DFT results

Compound & Space group & System & Functional & Remark & Result & measured \\
\hline
K2S & Fm-3m & (111) surface, 16.6 Å film & LDA & - & electron affinity (EA) 1.31 eV & - \\
tetragonal TiMo₅ (101) surface & #123 & t_film = 12.0 Å & LDA & doubtful & near-Fermi-level density of states (DOS, window half-width ≈ 0.2 eV) 0.825 states/eV per atom & - \\
Zr4WC5 & R-3m & neutral C vacancy (site 1 of 3), 30-atom cell, from the pure elements & r2SCAN & - & formation enthalpy 1.15 eV & - \\
orthorhombic ZrTiNiSi₃ (010) surface & #38 & t_film = 3.7 Å & RPBE & - & near-Fermi-level density of states (DOS, window half-width ≈ 0.2 eV) 1.066 states/eV per atom & - \\
ordered Sn₀.₅Ge₀.₅CrTe₃ & - & two-dimensional structure & PBEsol & doubtful & IP 4.92 eV & - \\
Au3In2Bi & C2/m & (010) surface, 5.4 Å film & PBEsol+D3(BJ) & doubtful: it includes the strain energy of another functional's geometry & surface energy 0.98 J m⁻² & - \\
tetragonal CaAg₂P₂ (100) surface & #139 & t_film = 8.4 Å & PBE & doubtful & near-Fermi-level density of states (DOS, window half-width ≈ 0.2 eV) 0.269 states/eV per atom & - \\
3R-MoS2 & R3m & - & rev-vdW-DF2 & - & mean atomic volume 17.8 Å3/atom & volume = 17.61 Å³/atom (diffraction) \\